* LuBa2Cu3O6 [No. 123], -1% (110) biaxial strain: r2SCAN volume per atom 14.3 Å3/atom [experiment: unstrained LuBa2Cu3O6 (P4/mmm): volume 14.55 Å³/atom (diffraction)]
* BaMg2Bi2 [No. 164], -3% (0001) biaxial strain: r2SCAN+rVV10 strain energy Es 16.18 meV/atom, mean in-plane stress σ∥ (positive = tensile) -2.658 GPa
* TiRuNiSi2 [No. 119]: PET-OMat-S (machine-learned potential) elastic tensor component C44 53.92 GPa, Poisson's ratio (Voigt–Reuss–Hill average) 0.346, longitudinal sound speed in the polycrystalline material 6.403 km/s, isotropic aggregate VS 3.106 km/s, elastic-constant Debye temperature TD 430.3 K
* HfCd2 [No. 227], lattice fixed to that of HfZn2: PBEsol Poisson's ratio (Voigt–Reuss–Hill average) 0.335, longitudinal sound speed in the polycrystalline material 5.719 km/s, isotropic aggregate VS 2.848 km/s, elastic-constant Debye temperature TD 379.6 K
* LaAlMnO5 [No. 144]: PBE+U formation energy per atom -2.88 eV/atom
* SiGe5N8 [No. 6], +1.6% biaxial strain parallel to (001), zero out-of-plane strain: PET-OMat-S (machine-learned potential) strain energy Es 8.263 meV/atom, mean in-plane stress σ∥ (positive = tensile) 6.486 GPa
* Zr3Ti4N7 [R3m], +3% uniaxial strain along [0001]: PBE mean lateral strain ε_lat -0.827 %
* LiCuO2 [No. 156], +5.4% shear, axes [11-20] and [0001]: PBEsol (remark: doubtful: the cell may not be fully relaxed) average nearest-neighbour interatomic distance 1.927 Å, shortest Cu–neighbor distance in the first coordination shell 1.934 Å, maximum distance from Cu to its first-shell neighbors 2.062 Å
* BiScS3, sheet: HSEsol theoretical minimum direct energy gap 3.002 eV
* cadmium metastannate [No. 155], +3% (0001) biaxial strain: HSE06 theoretical minimum direct energy gap 2.035 eV [experiment: unstrained CdSnO3 (Pnma): band gap 3.0 eV (powder)]
* SnSiO4 [P2]: LDA average electron effective mass 0.55 m_0
* PtNi3GeSi3 [No. 6], +1% (010) biaxial strain: PBE maximum distance from Pt to its first-shell neighbors 2.879 Å, strain perpendicular to the (010) plane -1.225 %